Calculated properties

## IrCuAl2 [P6_3mc], +1.2% [1-100] uniaxial strain
PBEsol results
volume: 15 Å³/atom

## FeSbS4 [Cmmm]
MACE-MPA-0 (machine-learned potential) results
volume: 20 Å³/atom

## RbLaAu4O8 [I-4], (001) in-plane biaxial strain of -3.6%
PBEsol results
volume: 14 Å³/atom

## ZrTiS2Se2 [P3m1], (0001) in-plane biaxial strain of -1.5%
PBE+D3(BJ)-ATM results
volume: 21 Å³/atom

## Zr10AlIn6Sn [P-31m]
PBEsol results
volume: 21 Å³/atom

## ZnSnO3 [R32], (0001) in-plane biaxial strain of -2%
PBEsol results
volume: 11 Å³/atom

## CdZnTe2 [P-4m2]
PBE results
volume: 33 Å³/atom

## wurtzite InSb
PBE results
volume: 37 Å³/atom
experiment: InSb (F-43m): volume = 33.85 Å³/atom (diffraction)

## Li2MnSnS4 [I-42m]
MACE-MPA-0 (machine-learned potential) results
volume: 22 Å³/atom

## NaReO4 [I41/a], +3.6% biaxial strain in the (001) plane
PBEsol results
volume: 15 Å³/atom

## NaCuZnTe2 [P-4m2]
PBEsol results
volume: 25 Å³/atom

## SnSi2 [P3m1]
r2SCAN results
volume: 25 Å³/atom